DFT results

crystal  space group  system  experiment  method  remark  result
NbVN2  Pmm2  -0.5% uniaxial strain along [100]  -  MACE-MPA-0 (machine-learned potential)  -  cell volume per atom 9.9 Å^3/atom
ordered Ge0.25Si0.75O2  P2/m, no. 10  -  -  DFT (PBEsol)  -  cell volume per atom 8.2 Å^3/atom
ordered W0.5Mo0.5S2  -  two-dimensional structure  -  rev-vdW-DF2  -  electron affinity χ 4.06 eV
CoTiSi  P-62m, no. 189  under uniaxial strain of -2% in the [1-100] direction  -  DFT (PBEsol)  -  mean density of states in a window of roughly ±0.2 eV centred on EF 0.680 states/eV per atom; energy relative to the unstrained structure 4.136 meV/atom; uniaxial stress (+ tensile, − compressive) -5.344 GPa
ordered Sc0.5In0.5Co3N  P4/mmm, no. 123  -3% isotropic strain within the (001) plane  -  RPBE  -  net magnetization 0.51 Bohr magnetons per atom
corundum-type gallium oxide  -  -1.6% isotropic strain within the (0001) plane  unstrained Ga2O3 (α (corundum), R-3c): smallest direct gap 5.3 eV  HSE06@PBE  -  theoretical minimum direct band gap 4.822 eV
Janus SnSSe  P3m1, no. 156  -0.75% isotropic strain within the (0001) plane  -  PBE+D3(BJ)  without LO-TO splitting  top zone-centre optical mode 312 cm-1
WMo  Amm2  -0.75% uniaxial strain along [010]  -  r2SCAN meta-GGA  -  mean density of states in a window of roughly ±0.2 eV centred on EF 0.480 states/eV per atom
PbZrSr2O6  C2/m, no. 12  -  -  SevenNet-0 (machine-learned potential)  -  cell volume per atom 14.9 Å^3/atom
magnesium tin nitride (MgSnN2)  R3m, no. 160  -  -  DFT-LDA  -  incompressibility 130 GPa
germanium dioxide (GeO2)  I-4m2, no. 119  -  GeO2 (P42/mnm): volume 9.20 Å³/atom (diffraction)  DFT (PBE)  -  cell volume per atom 17.8 Å^3/atom
Sr2SnNbO6  P4/mmm  at 9 GPa  -  r2SCAN meta-GGA  -  length of lattice vector a 3.981 Å; density 6.301 g cm⁻³; mean nearest-neighbour distance 2.158 Å; mean bond length between the Sn site and its 6 nearest neighbours 1.994 Å
gamma-P3N5  Imm2  at 6 GPa  -  HSE06@PBE  -  theoretical minimum direct band gap 4.653 eV
alpha2-GaTi3  -  -0.75% isotropic strain within the (0001) plane  -  DFT (PBEsol)  -  lowest optical phonon frequency at Γ (imaginary shown as negative) 135.7 cm-1
Hf2Zr2NbN5  Cm  -  -  PET-OMat-S (machine-learned potential)  without LO-TO splitting  top zone-centre optical mode 524 cm-1
In3As2P  P3m1, no. 156  -  -  PET-MAD-S 1.6+D3(BJ) (machine-learned potential)  -  formation energy -0.36 eV per atom
MoReO6  P4/mmm, no. 123  -  -  DFT (PBE)  doubtful: the cells may differ in a second way, such as a distortion that only some of them made, so their differences needn't come from the stated change  cell volume per atom 13.7 Å^3/atom
VO2  Pmc21  +4.5% biaxial strain in the (001) plane  unstrained VO2 (P21/c): volume 9.79 Å³/atom (diffraction)  revTPSS  not the ground state  cell volume per atom 11.1 Å^3/atom
nickeline (NiAs)  P63/mmc  +2.25% uniaxial strain along [11-20]  -  revTPSS  -  mean density of states in a window of roughly ±0.2 eV centred on EF 0.602 states/eV per atom; average band velocity magnitude at EF 5.280 10⁵ m/s
8H-zinc sulfide  P6_3mc, no. 186  -4.5% equibiaxial strain in (0001), other strain components zero  unstrained ZnS (8H, P63mc): band gap 3.83 eV  HSE06@PBE  -  theoretical minimum direct band gap 3.696 eV
2H-silicon carbide  -  starting prototype: wurtzite  SiC (alpha, P63mc): shear modulus 192 GPa (293 K); SiC (phase not stated): Young's modulus 440 GPa (ceramic, fully dense)  non-SCC DFTB (tight binding)  -  Hill shear modulus 186.9 GPa; Hill Young's modulus EH 424.9 GPa; c11 464.8 GPa; c12 83.09 GPa; c13 37.84 GPa; c33 506.2 GPa
RuCo  P4/nmm, no. 129  -  -  PET-OMat-S (machine-learned potential)  -  incompressibility 202 GPa
PbGeO2  P4/nmm  -  -  rev-vdW-DF2  -  formation energy -1.18 eV per atom
Ti4FeS8  C2/m  at 5 GPa  -  LAK  -  theoretical bandgap energy 0.00 eV